BaNi2(PO4)2 (space group R-3)
functional: HSE06
high-frequency relative permittivity: 3.07
refractive index: 1.75
birefringence Δn: 0.036
electronic zero-frequency reflectivity R(0): 0.075
electronic polarizability: 15.2 Å³ per formula unit

tetragonal Na5Y4Si4O16F (space group I-4)
functional: r2SCAN
high-frequency relative permittivity: 2.96
ε0 − ε∞: 8.54
refractive index: 1.72
birefringence Δn: 0.013
electronic zero-frequency reflectivity R(0): 0.070
electronic polarizability: 34.0 Å³ per formula unit

orthorhombic RuAsP (space group Pmn21)
functional: r2SCAN
high-frequency relative permittivity: 18.8
ε0 − ε∞: 11.4
refractive index: 4.34
birefringence Δn: 0.585
electronic zero-frequency reflectivity R(0): 0.391
electronic polarizability: 9.62 Å³ per formula unit

CaTi2O4-type magnesium aluminum oxide
functional: r2SCAN
high-frequency relative permittivity: 3.09
ε0 − ε∞: 11.0
refractive index: 1.76
birefringence Δn: 0.024
electronic zero-frequency reflectivity R(0): 0.075
electronic polarizability: 5.84 Å³ per formula unit
expt.: MgAl2O4 (Fd-3m): electronic permittivity = 3 (from n squared), refractive index = 1.718 (powder, at 589 nm, grain immersion)